Simulation summary

Crystal & Space group & Case & Method & Result & expt. \\
\hline
tetragonal O$_4$SiSr$_2$ & I4/mmm & - & r2SCAN & a 3.705 Å; unit cell dimension c 12.24 Å; ρ$_{calc}$ 5.285 g/cc; mean distance to the closest neighbouring atom 2.028 Å & O4SiSr2 (phase not stated): density 4.506 g/cm³ \\
monoclinic AsBiSb$_2$Sc$_4$ & P2/m & -2.4% biaxial strain in the (001) plane & r2SCAN & a 6.942 Å; unit-cell edge length b 4.002 Å; unit cell dimension c 7.270 Å; ρ$_{calc}$ 6.133 g/cc; mean distance to the closest neighbouring atom 2.840 Å; shortest Sb–neighbor distance in the first coordination shell 2.856 Å & - \\
monoclinic barium lanthanum niobium oxide (Ba$_2$LaNbO$_6$) & C2/m & - & HSE06 & a 10.50 Å; unit-cell edge length b 6.080 Å; unit cell dimension c 6.144 Å; ρ$_{calc}$ 6.235 g/cc; mean distance to the closest neighbouring atom 2.173 Å; lattice angle β of the conventional cell 125.1 ° & - \\
monoclinic ordered Ca$_{0.5}$Sr$_{0.5}$Au$_2$ & C2/m & - & r2SCAN & a 9.524 Å; unit-cell edge length b 7.477 Å; unit cell dimension c 4.632 Å; ρ$_{calc}$ 10.56 g/cc; mean distance to the closest neighbouring atom 2.897 Å; average distance d$_{avg}$ from Ca to the 12 nearest atoms 3.275 Å & - \\
monoclinic Mo$_2$ReSSe$_5$ & Cm & -0.8% biaxial strain in the (001) plane & r2SCAN+D3(BJ) & a 5.625 Å; unit-cell edge length b 9.715 Å; unit cell dimension c 6.717 Å; ρ$_{calc}$ 7.569 g/cc; mean distance to the closest neighbouring atom 2.452 Å; shortest S–neighbor distance in the first coordination shell 2.359 Å & - \\
monoclinic CSi$_6$Sn & Pm & - & r2SCAN & a 6.127 Å; unit-cell edge length b 3.675 Å; unit cell dimension c 6.602 Å; ρ$_{calc}$ 3.342 g/cc; mean distance to the closest neighbouring atom 2.165 Å; lattice angle β of the conventional cell 90.06 ° & - \\
rhombohedral As$_3$GaIn$_6$P$_4$ & R3m & - & r2SCAN & a 4.194 Å; unit cell dimension c 71.99 Å; ρ$_{calc}$ 5.031 g/cc; mean distance to the closest neighbouring atom 2.544 Å & - \\
tetragonal intermetallic Pt$_5$Pd & P4/mmm & - & r2SCAN & a 2.779 Å; unit cell dimension c 11.81 Å; ρ$_{calc}$ 19.70 g/cc; mean distance to the closest neighbouring atom 2.776 Å & - \\
monoclinic ordered Sn$_{0.5}$Ge$_{0.5}$S$_{0.5}$Te$_{0.5}$ & Pm & +1% biaxial strain in the (100) plane & PBEsol & a 4.525 Å; unit-cell edge length b 4.107 Å; unit cell dimension c 5.906 Å; ρ$_{calc}$ 5.322 g/cc; mean distance to the closest neighbouring atom 2.674 Å; shortest Sn–neighbor distance in the first coordination shell 2.683 Å & - \\
cubic titanium platinum silicide (TiPtSi) & F-43m & at 6 GPa & r2SCAN & a 5.810 Å; ρ$_{calc}$ 9.180 g/cc; mean distance to the closest neighbouring atom 2.516 Å; shortest Si–neighbor distance in the first coordination shell 2.516 Å; first-shell Si bond distance (max.) 2.516 Å; volumetric strain -3.058 % & - \\
Hf2Ru & P4/mmm & - & PBEsol & a 3.212 Å; unit cell dimension c 10.52 Å; ρ$_{calc}$ 14.02 g/cc; mean distance to the closest neighbouring atom 2.826 Å; average distance d$_{avg}$ from Hf to the 8 nearest atoms 2.922 Å & - \\
monoclinic tin titanium oxide (SnTiO$_3$) & P2$_1$/m & +2.4% biaxial strain in the (010) plane & r2SCAN+rVV10 & a 6.299 Å; unit-cell edge length b 3.618 Å; unit cell dimension c 6.861 Å; ρ$_{calc}$ 4.893 g/cc; mean distance to the closest neighbouring atom 1.888 Å; shortest Sn–neighbor distance in the first coordination shell 2.105 Å & - \\
monoclinic BrI$_3$Sn & P2$_1$ & - & rVV10 & a 7.105 Å; unit-cell edge length b 7.111 Å; unit cell dimension c 8.469 Å; ρ$_{calc}$ 4.498 g/cc; mean distance to the closest neighbouring atom 2.656 Å; lattice angle β of the conventional cell 91.50 ° & - \\
trigonal ordered Cd$_{0.75}$Hg$_{0.25}$S$_{0.25}$Te$_{0.75}$ & P3m1 & -1% uniaxial strain along [11-20] & r2SCAN & a 4.528 Å; unit cell dimension c 14.80 Å; ρ$_{calc}$ 6.062 g/cc; mean distance to the closest neighbouring atom 2.724 Å; shortest Hg–neighbor distance in the first coordination shell 2.810 Å; first-shell Hg bond distance (max.) 2.829 Å & - \\
orthorhombic intermetallic TaNb$_2$Al$_9$ & Fmmm & - & r2SCAN & a 5.423 Å; unit-cell edge length b 8.552 Å; unit cell dimension c 16.27 Å; ρ$_{calc}$ 5.367 g/cc; mean distance to the closest neighbouring atom 2.708 Å & - \\
orthorhombic CaTiO3 & Pnma & - & PBEsol & a 5.437 Å; unit-cell edge length b 7.592 Å; unit cell dimension c 5.336 Å; ρ$_{calc}$ 4.099 g/cc; mean distance to the closest neighbouring atom 2.024 Å & a = 3.81 Å (perovskite, idealised cubic cell, true symmetry lower, on the paper's own axes), density 4.1 g/cm³ (orthorhombic phase II, 298 K) \\
trigonal gallium aluminum nitride (Ga$_2$AlN$_3$) & P3m1 & +2% uniaxial strain along [0001] & r2SCAN & a 3.144 Å; unit cell dimension c 7.881 Å; ρ$_{calc}$ 5.132 g/cc; mean distance to the closest neighbouring atom 1.927 Å; shortest N–neighbor distance in the first coordination shell 1.905 Å; first-shell N bond distance (max.) 1.987 Å & - \\
zircon-type LuO$_4$P & I4$_1$/amd & - & r2SCAN & a 6.796 Å; unit cell dimension c 5.955 Å; ρ$_{calc}$ 6.519 g/cc; mean distance to the closest neighbouring atom 1.660 Å; shortest Lu–neighbor distance in the first coordination shell 2.259 Å; first-shell Lu bond distance (max.) 2.343 Å & a = 6.792, c = 5.955 Å (zircon), density 6.53 g/cm³ \\
cubic scandium silver selenide (Sc$_5$AgSe$_8$) & F-43m & - & HSE06 & a 11.24 Å; ρ$_{calc}$ 4.505 g/cc; mean distance to the closest neighbouring atom 2.615 Å; average distance d$_{avg}$ from Sc to the 4 nearest atoms 2.665 Å & - \\
ZrNbCGe & P-3m1 & - & r2SCAN & a 3.298 Å; unit cell dimension c 13.10 Å; ρ$_{calc}$ 7.233 g/cc; mean distance to the closest neighbouring atom 2.384 Å & - \\
cubic intermetallic Ni$_7$Ag & Fm-3m & - & r2SCAN & a 7.139 Å; ρ$_{calc}$ 9.468 g/cc; mean distance to the closest neighbouring atom 2.524 Å & - \\
orthorhombic intermetallic MgRuGa & Pmmm & - & r2SCAN & a 2.950 Å; unit-cell edge length b 4.024 Å; unit cell dimension c 4.563 Å; ρ$_{calc}$ 5.981 g/cc; mean distance to the closest neighbouring atom 2.569 Å & - \\
rhombohedral ordered Sr$_2$NBr$_{0.5}$I$_{0.5}$ & R-3m & - & r2SCAN & a 3.975 Å; unit cell dimension c 45.22 Å; ρ$_{calc}$ 4.712 g/cc; mean distance to the closest neighbouring atom 2.825 Å & - \\
tetragonal AsIn$_4$N$_2$P & P-42m & - & r2SCAN & a 5.507 Å; unit cell dimension c 5.477 Å; ρ$_{calc}$ 5.930 g/cc; mean distance to the closest neighbouring atom 2.317 Å & - \\
LaAgCuZn3 & Amm2 & - & r2SCAN & a 4.337 Å; unit-cell edge length b 5.370 Å; unit cell dimension c 9.300 Å; ρ$_{calc}$ 7.766 g/cc; mean distance to the closest neighbouring atom 2.704 Å; average distance d$_{avg}$ from La to the 18 nearest atoms 3.334 Å & - \\
Cs2PtP2 & Cmcm & - & r2SCAN & a 6.862 Å; unit-cell edge length b 14.85 Å; unit cell dimension c 6.348 Å; ρ$_{calc}$ 5.370 g/cc; mean distance to the closest neighbouring atom 2.765 Å & - \\
rhombohedral AlBP$_2$ & R3m & at 3 GPa & r2SCAN & a 3.491 Å; unit cell dimension c 17.72 Å; ρ$_{calc}$ 2.657 g/cc; mean distance to the closest neighbouring atom 2.068 Å; shortest B–neighbor distance in the first coordination shell 1.960 Å; first-shell B bond distance (max.) 2.105 Å & - \\
Ba3Lu4O9 & R32 & +2% biaxial strain in the (0001) plane & r2SCAN & a 6.119 Å; unit cell dimension c 24.66 Å; ρ$_{calc}$ 7.823 g/cc; mean distance to the closest neighbouring atom 2.288 Å; shortest Ba–neighbor distance in the first coordination shell 2.751 Å; first-shell Ba bond distance (max.) 2.866 Å & - \\
CB4Cl6O & R3m & - & r2SCAN+D3(BJ) & a 10.90 Å; unit cell dimension c 7.462 Å; ρ$_{calc}$ 1.843 g/cc; mean distance to the closest neighbouring atom 1.615 Å & a = 11.15, c = 7.586 Å (292 K, diffraction) \\
orthorhombic ordered AlP$_{0.5}$As$_{0.5}$ & Pmc2$_1$ & at 2 GPa & r2SCAN & a 3.902 Å; unit-cell edge length b 6.758 Å; unit cell dimension c 6.416 Å; ρ$_{calc}$ 3.138 g/cc; mean distance to the closest neighbouring atom 2.373 Å; shortest Al–neighbor distance in the first coordination shell 2.353 Å & - \\
tetragonal barium aluminum gallium silicide (BaAl$_2$GaSi) & I4mm & - & PBEsol & a 4.452 Å; unit cell dimension c 10.73 Å; ρ$_{calc}$ 4.516 g/cc; mean distance to the closest neighbouring atom 2.768 Å & - \\
AgBiF4 & P4/mmm & - & r2SCAN & a 3.960 Å; unit cell dimension c 5.806 Å; ρ$_{calc}$ 7.165 g/cc; mean distance to the closest neighbouring atom 2.405 Å & - \\